DFT results

Compound	Space group	experiment	Method	Result
MoPt2Co	Cmcm	-	DFT (PBEsol)	net magnetic moment 0.18 μB per atom
P₄S₉ (tetraphosphorus nonasulfide)	P2₁/c	b = 12.637, c = 13.166 Å (X-ray diffraction, on the paper's own axes); P4S9 (phase not stated): density 2.08 g/cm³	r2SCAN+D3(BJ)	lattice constant a 8.524 Å; lattice constant b 12.66 Å; lattice constant c 13.10 Å; density 2.115 g/cm³; mean distance to the nearest neighbour 2.015 Å; β of the conventional cell 113.6 °